First-principles data

We ran GGA-PBE on a (100)-oriented Pd2GeSi surface in Pmn2_1 (d_slab = 6.9 Å) and found that its density of electronic states g(E) within roughly 0.2 eV on either side of the Fermi level is 0.359 states/eV per atom. We ran PBE+D3 on InBAs2 in P3m1 and found that its density of electronic states g(E) within roughly 0.4 eV on either side of the Fermi level is 0.179 states/eV per atom. We ran GGA-PBE on an As-for-C substitution (As_C) (site 5 of 7) in Si8C7Ge in Pm (7.14% As doping) and found that its density of electronic states g(E) within roughly 0.4 eV on either side of the Fermi level is 0.112 states/eV per atom. We ran PBE0@PBE on a neutral Se vacancy (next to 3 Mo) in WMoSe4 in P-6m2 (24-atom cell) and found that its calculated largest eigenvalue gap in the neighborhood of the Fermi level is 1.369 eV and its calculated highest occupied to lowest unoccupied eigenvalue gap is 1.369 eV. Experimentally, Mo0.5W0.5Se2 (monolayer, P63/mmc) has an optical gap of 1.63 eV (monolayer, 12 K, photoluminescence).